First-principles data

Co2O5S (space group I4_1/amd, #141); r2SCAN+U+rVV10; largest atomic moment: 2.58 μB; magnetisation: 0.00 T; lead of parallel spins over the best other order: -21 meV per magnetic atom
Li10Ge5IrO18 (space group P1); r²SCAN; largest atomic moment: 1.03 μB; magnetisation: 0.00 T; lead of parallel spins over the best other order: -55 meV per magnetic atom
PdNi3Cs4O8 (space group Amm2, #38); r²SCAN; largest atomic moment: 0.70 μB
CoZrGe (space group Pnma, #62); r²SCAN; largest atomic moment: 1.18 μB; magnetisation: 0.00 T; size of the spin polarisation at Fermi level: 0.0 %; lead of parallel spins over the best other order: -10 meV per magnetic atom
Ni2CuO3 (space group C2/m, #12); r2SCAN+U; largest atomic moment: 1.65 μB; magnetisation: 0.00 T
antiperovskite MgCo3C (space group Pm-3m); r²SCAN; largest atomic moment: 1.23 μB; magnetisation: 0.00 T; size of the spin polarisation at Fermi level: 0.0 %; lead of parallel spins over the best other order: -34 meV per magnetic atom
HfUCs2Te6 (space group Fm-3m, #225); r2SCAN+rVV10; largest atomic moment: 1.58 μB; magnetisation: 0.00 T; size of the spin polarisation at Fermi level: 0.0 %; lead of parallel spins over the best other order: -18 meV per magnetic atom
Fe3LaSr2O9 (space group P-3c1, #165); r2SCAN+U; largest atomic moment: 3.75 μB; magnetisation: 0.00 T; lead of parallel spins over the best other order: -19 meV per magnetic atom [measured: ordered moment = 3.28 μB (for Fe, 5 K, neutron powder diffraction)]
Zr2WCo3 (space group R-3m); r²SCAN; largest atomic moment: 1.33 μB; magnetisation: 0.00 T; size of the spin polarisation at Fermi level: 0.0 %; lead of parallel spins over the best other order: -26.1 meV per magnetic atom
MoF3 (molybdenum trifluoride) (space group R-3c, #167); r2SCAN+U; largest atomic moment: 1.75 μB; magnetisation: 0.00 T; lead of parallel spins over the best other order: -12 meV per magnetic atom [measured: ordered moment = 3 μB (distorted ReO3 type, for Mo)]
PtIrNiFe2 (space group P2/m, #10); r²SCAN; largest atomic moment: 3.33 μB; magnetisation: 0.00 T; size of the spin polarisation at Fermi level: 0.0 %; lead of parallel spins over the best other order: -36 meV per magnetic atom
Ba2LaMoO6 (space group Fm-3m); PBE; largest atomic moment: 0.29 μB; magnetisation: 0.00 T; size of the spin polarisation at Fermi level: 0.0 %; lead of parallel spins over the best other order: -3 meV per magnetic atom
Mo2VTiC4 (space group P-3m1, #164); r²SCAN; largest atomic moment: 0.62 μB; magnetisation: 0.00 T; size of the spin polarisation at Fermi level: 0.0 %; lead of parallel spins over the best other order: -2 meV per magnetic atom
TcMn2C (space group Pnma); r²SCAN; largest atomic moment: 2.88 μB; magnetisation: 0.00 T; size of the spin polarisation at Fermi level: 0.0 %; lead of parallel spins over the best other order: -183 meV per magnetic atom
CaCo2MnO6 (space group Cmcm); r2SCAN+U (remark: the magnetic order is undecided); largest atomic moment: 2.64 μB; magnetisation: 0.31 T; lead of parallel spins over the best other order: 0.0 meV per magnetic atom
Lu2Co3Si (space group P63/mmc); r²SCAN; largest atomic moment: 1.46 μB; magnetisation: 0.00 T; size of the spin polarisation at Fermi level: 0.0 %; lead of parallel spins over the best other order: -5 meV per magnetic atom
Mn12NiCl21F5 (space group P1, #1); r2SCAN+U+rVV10 (remark: the magnetic order is undecided); largest atomic moment: 4.48 μB; magnetisation: 0.85 T; lead of parallel spins over the best other order: 0.0 meV per magnetic atom
Au3USi (space group I4mm, #107); PBE; largest atomic moment: 2.44 μB; magnetisation: 0.00 T; size of the spin polarisation at Fermi level: 0.0 %; lead of parallel spins over the best other order: -2 meV per magnetic atom
Mn3RhC (space group P-4m2); PBE; largest atomic moment: 2.15 μB; magnetisation: 0.00 T; size of the spin polarisation at Fermi level: 0.0 %; lead of parallel spins over the best other order: -202 meV per magnetic atom
RuKO3 (space group R-3c, #167); r²SCAN; largest atomic moment: 1.37 μB; magnetisation: 0.00 T; lead of parallel spins over the best other order: -263 meV per magnetic atom
Cu(OH)F (copper hydroxyfluoride) (space group P2_1/c, #14); PBE0; largest atomic moment: 0.79 μB; magnetisation: 0.29 T; lead of parallel spins over the best other order: 2 meV per magnetic atom
V2IBr3 (space group Pc, #7); r²SCAN; largest atomic moment: 2.59 μB; magnetisation: 0.44 T; lead of parallel spins over the best other order: 4.7 meV per magnetic atom
Sr3Fe2O5Br2 (space group I4/mmm); r2SCAN+U; largest atomic moment: 3.75 μB; magnetisation: 0.00 T; lead of parallel spins over the best other order: -295 meV per magnetic atom [measured: ordered moment = 4.07 μB (for Fe, at 2 K, by neutron diffraction, on a powder)]
GdBaRbH6 (space group Pmn2_1, #31); r²SCAN; largest atomic moment: 6.83 μB; magnetisation: 0.00 T; lead of parallel spins over the best other order: -3 meV per magnetic atom